FeB-type TiSi [Pnma] (+3% uniaxial strain along [010], other dimensions held) was studied in DFT (r2SCAN) (remark: doubtful), where its D(E) averaged from about 0.2 eV below to about 0.2 eV above E_F equals 0.281 states/eV per atom.

Within DFT-LDA, a two-dimensional (2D) nanosheet of TaS2 (+1.6% equibiaxial in-plane strain) is found to have a D(E) averaged from about 0.2 eV below to about 0.2 eV above E_F of 0.520 states/eV per atom, an E(ε) − E(0) of 5.963 meV atom⁻¹ and a mean in-plane 2D stress (positive = tensile) of 1.883 N/m.

Within PW91, WP [Fm-3m] is found to have a D(E) averaged from about 0.2 eV below to about 0.2 eV above E_F of 1.121 states/eV per atom, an average Fermi velocity of 4.952 10⁵ m/s and an energy relative to the WC-type phase of 798.7 meV atom⁻¹.

Within r²SCAN+D3(BJ), BAl3AsSb3 [No. 160] (remark: doubtful) is found to have a D(E) averaged from about 0.2 eV below to about 0.2 eV above E_F of 0.018 states/eV per atom.

Nd2NiO4 [No. 139] was studied in DFT (PBEsol), where its D(E) averaged from about 0.2 eV below to about 0.2 eV above E_F equals 1.844 states/eV per atom, its spin polarization ratio near the Fermi energy equals 90.86 % and its maximum local spin moment equals 2.670 Bohr magnetons. When Nd2NiO4 (P42/ncm) is measured, the ordered moment is 3.2 μB (for Nd, at 1.5 K, by neutron diffraction, on a polycrystal).

AuCuFe2Sb2 [No. 115] was studied in DFT (PBE), where its D(E) averaged from about 0.2 eV below to about 0.2 eV above E_F equals 0.825 states/eV per atom, its spin polarization ratio near the Fermi energy equals -49.11 % and its maximum local spin moment equals 2.235 Bohr magnetons.

Ni2CuAl3 [Pm] (+1.5% biaxial strain in the (100) plane, other dimensions held) was studied in DFT (PBEsol), where its D(E) averaged from about 0.2 eV below to about 0.2 eV above E_F equals 0.421 states/eV per atom, its E(ε) − E(0) equals 5.250 meV atom⁻¹ and its average of the two in-plane principal stresses (tension taken as positive) equals 4.352 GPa.

Within DFT (PBEsol), PdCoOS [No. 160] ((11-20) plane strained biaxially by +1%) (remark: doubtful) is found to have a D(E) averaged from about 0.2 eV below to about 0.2 eV above E_F of 0.430 states/eV per atom.

GeSn2C2 [No. 44] was studied in rev-vdW-DF2, where its D(E) averaged from about 0.2 eV below to about 0.2 eV above E_F equals 0.358 states/eV per atom.

Within DFT (PBEsol), K [No. 229] is found to have a D(E) averaged from about 0.2 eV below to about 0.2 eV above E_F of 0.726 states/eV per atom, an average Fermi velocity of 8.463 10⁵ m/s, a G_H of 1.36 GPa, a Young's modulus E in the Hill approximation of 3.65 GPa, a C11 of 4.30 GPa and a C12 of 3.51 GPa. In experiments on it, the shear modulus is 1.3 GPa (bcc), the Young's modulus is 3.6 GPa (bcc), the C11 is 3.71 GPa (bcc, single crystal, 295 K, adiabatic) and the C12 is 3.15 GPa (single crystal, 298 K).

FeCoMnNi [No. 47] (+2% strain along [100], no Poisson relaxation) was studied in DFT-LDA, where its D(E) averaged from about 0.2 eV below to about 0.2 eV above E_F equals 1.528 states/eV per atom, its average Fermi velocity equals 2.343 10⁵ m/s, its spin polarization ratio near the Fermi energy equals 38.26 % and its maximum local spin moment equals 1.693 Bohr magnetons.

Within rVV10, AlBNSb [No. 156] is found to have a D(E) averaged from about 0.2 eV below to about 0.2 eV above E_F of 0.180 states/eV per atom.

GeBiSbSe4 [R3m] was studied in optB88-vdW (remark: doubtful), where its D(E) averaged from about 0.2 eV below to about 0.2 eV above E_F equals 0.196 states/eV per atom.

Within WC, NbMoS3 [P21/m] (+1.5% shear strain between [001] and [010]) is found to have a D(E) averaged from about 0.2 eV below to about 0.2 eV above E_F of 0.354 states/eV per atom.

Within DFT (PBE), CuZn3O4 [No. 156] (lattice fixed to that of CdZn3O4) is found to have a D(E) averaged from about 0.2 eV below to about 0.2 eV above E_F of 0.458 states/eV per atom, a spin polarization ratio near the Fermi energy of -45.87 % and a maximum local spin moment of 0.331 Bohr magnetons.

Within DFT (PBEsol), PbSi2Ge3 [I-4m2] (on the lattice of SnSi2Ge3) (remark: doubtful) is found to have a D(E) averaged from about 0.2 eV below to about 0.2 eV above E_F of 0.061 states/eV per atom.